Simulation summary

rhombohedral Co2PdNi4 in R3m, No. 160, (11-20)-oriented surface, 3.8 Å thick layer | r²SCAN | work function: 4.4 eV
tetragonal Ti2TaBi in P4/mmm, No. 123, (110)-oriented surface, 12.3 Å thick layer | r²SCAN | work function: 4.2 eV
tetragonal BaAgSn in P4/nmm, No. 129, (100)-oriented surface, 9.7 Å thick layer | r²SCAN+SOC | work function: 2.9 eV
hexagonal CaMgCu in P-62m, No. 189, (10-10)-oriented surface, 6.5 Å thick layer | GGA-PBEsol | work function: 2.9 eV
PtPdCu2, slab cut parallel to the (110) plane, roughly 8 Å in thickness, outermost Cu sites occupied by Mg | HSEsol | work function: 4.2 eV
TiCu2 in Cmcm, (010) surface, 6.8 Å film | SCAN+rVV10 | work function: 4.6 eV
hexagonal Hf3Co2Au3 in P-62m, No. 189, (10-10)-oriented surface, 6.0 Å thick layer | N12 | work function: 3.6 eV
bct elemental tin in I4/mmm, No. 139, (101)-oriented surface, 7.7 Å thick layer | r²SCAN | work function: 3.9 eV; vs observed: Sn (I41/amd): work function = 4.42 eV